## Ge3C [P-6m2, no. 187]
DFT-LDA results
remark: without LO-TO splitting
highest optical phonon frequency at Γ: 849 cm^-1

## Ni4CoSi10 [I4/mmm, no. 139], (001)-plane biaxial strain: +1%
DFT (PBE) results
strain along the (001) plane normal: -1.403 %

## ordered Sc0.5Al0.5N [Pna2_1, no. 33], (100) biaxial strain, ε∥ = -2.25%, ε⊥ = 0
DFT-LDA results
CBM effective mass: 1.05 m0

## Al6N5P [P-6m2, no. 187]
DFT-LDA results
CBM effective mass: 0.25 m0

## RuNi [R-3m, no. 166], (0001)-plane biaxial strain: +3.6%
DFT (r2SCAN) results
density of states N(E) averaged over approximately EF ± 0.2 eV: 1.482 states/eV per atom
Fermi velocity averaged over the Fermi surface: 3.058 10⁵ m/s
strain energy Es: 50.81 meV atom⁻¹
mean in-plane stress σ∥ (positive = tensile): 17.31 GPa

## CoCsCl3 [P6_3/mmc, no. 194], FM
AM05 results
remark: doubtful: it includes the strain energy of another functional's geometry
ΔHf: -1.11 eV/atom

## BiFePb2O6 [Fm-3m, no. 225], 7.5 GPa
LDA+U results
remark: not the ground state
density of states N(E) averaged over approximately EF ± 0.2 eV: 0.197 states/eV per atom
spin polarization near EF: 19.56 %
maximum local spin moment: 3.320 μ_B

## SiC [P3m1, no. 156], strained +3.38% in shear between [0001] and [1-100]
DFT (r2SCAN) results
calculated electronic band gap: 1.92 eV
experiment: unstrained SiC (phase not stated): band gap = 3.1 eV (polytype with 50% hexagonality)

## GeSi2O6 [C222, no. 21], (010)-plane biaxial strain: +1%
DFT (PBEsol) results
cell volume per atom: 14.8 Å3/atom

## ReSSe, 2D sheet
DFT (r2SCAN) results
density of states N(E) averaged over approximately EF ± 0.2 eV: 1.021 states/eV per atom

## Sr2TiSnO6 [Fm-3m], +1% biaxial strain in the (110) plane
PBE0 results
calculated direct band gap: 5.351 eV

## PtTiSi [Pnma, no. 62], (010) biaxial strain, ε∥ = +2%, ε⊥ = 0
DFT (PBEsol) results
remark: without LO-TO splitting
highest optical phonon frequency at Γ: 419 cm^-1

## Y2LiNaSe4 [Cm, no. 8]
SevenNet-l3i5 (machine-learned potential) results
ΔHf: -1.68 eV/atom

## SnSrZr2O6 [Amm2]
DFT (PBEsol) results
crystal density: 5.625 g/cm3
mean nearest-neighbour distance: 2.098 Å
a-axis lattice constant: 8.214 Å
unit-cell edge length b: 5.839 Å
unit-cell edge length c: 5.967 Å
average distance from the Sn site to its 12 nearest neighbors: 2.954 Å

## TiSi3O8 [Immm]
MACE-MPA-0 (machine-learned potential) results
cell volume per atom: 8.7 Å3/atom

## Pb5CdO6, 2D sheet, εyy = +1%, other strain components zero, y in-plane and ⊥ shortest lattice vector
HSE06@PBE results
electron affinity: 2.10 eV

## NiCoSb6 [C2/m, no. 12], (001)-plane biaxial strain: -1%
PET-OMat-S (machine-learned potential) results
cell volume per atom: 23.8 Å3/atom

## Ta4Mn4Si7 [I4/mmm, no. 139]
DFT (PBE) results
net magnetization: 0.29 μB/atom

## GeAsO3 [Fm-3m]
DFT (PBEsol) results
CBM effective mass: 0.25 m0

## CsCdF2I [Pmmm]
DFT (PBE) results
ΔHf: -1.90 eV/atom

## ordered Ta0.5Nb0.5Se4 [P422, no. 89], (001)-plane biaxial strain: +2.4%
DFT (PBEsol) results
density of states N(E) averaged over approximately EF ± 0.2 eV: 0.267 states/eV per atom
strain energy Es: 10.08 meV atom⁻¹
mean in-plane stress σ∥ (positive = tensile): 2.937 GPa

## PtGe [F-43m]
DFT (PBE) results
remark: without LO-TO splitting
highest optical phonon frequency at Γ: 220 cm^-1

## BiSbS3, 2D sheet, at the lattice parameters of BiSbSe3
WC results
remark: without LO-TO splitting
highest optical phonon frequency at Γ: 257 cm^-1

## B4As3Sb [Cm, no. 8], (001)-plane biaxial strain: -3%
DFT (PBEsol) results
a-axis lattice constant: 11.13 Å
unit-cell edge length b: 3.356 Å
unit-cell edge length c: 6.067 Å
crystal density: 5.786 g/cm3
mean nearest-neighbour distance: 2.049 Å
minimum first-shell distance around B: 2.017 Å

## CuIr [Cmmm, no. 65]
DFT (PBEsol) results
ΔHf: 0.21 eV/atom

## AlCl3 [R-3c, no. 167]
DFT (PBE) results
cell volume per atom: 21.2 Å3/atom
experiment: AlCl3 (C2/m): volume = 22.09 Å³/atom (diffraction)

## Fe [Fm-3m, no. 225], (110)-plane biaxial strain: +4.5%
DFT (PBEsol) results
remark: doubtful
density of states N(E) averaged over approximately EF ± 0.2 eV: 1.684 states/eV per atom
strain energy Es: 65.57 meV atom⁻¹
mean in-plane stress σ∥ (positive = tensile): 17.77 GPa

## Sc2Ga2SiO8 [C2/m]
DFT (PBE) results
remark: doubtful
directionally averaged hole effective mass (harmonic mean): 3.986 m0

## ordered PbS0.5Se0.5 [P4/mmm, no. 123]
DFT (PBE) results
cell volume per atom: 28.6 Å3/atom

## NiAs-type TiSb, +3% [0001] uniaxial strain, lateral dimensions fixed
DFT-LDA results
density of states N(E) averaged over approximately EF ± 0.2 eV: 0.976 states/eV per atom
Fermi velocity averaged over the Fermi surface: 2.472 10⁵ m/s
strain energy Es: 9.415 meV atom⁻¹
uniaxial stress σ (positive in tension): 4.272 GPa

## ZrSiO4 [Cmmm, no. 65], at the lattice parameters of ZrGeO4
DFT (PBEsol) results
calculated direct band gap: 1.262 eV

## ordered Si0.5Ge0.5 [Cm, no. 8], (001)-plane biaxial strain: +1.2%
DFT (PBEsol) results
a-axis lattice constant: 13.19 Å
unit-cell edge length b: 3.979 Å
unit-cell edge length c: 6.762 Å
crystal density: 3.836 g/cm3
mean nearest-neighbour distance: 2.401 Å
minimum first-shell distance around Ge: 2.399 Å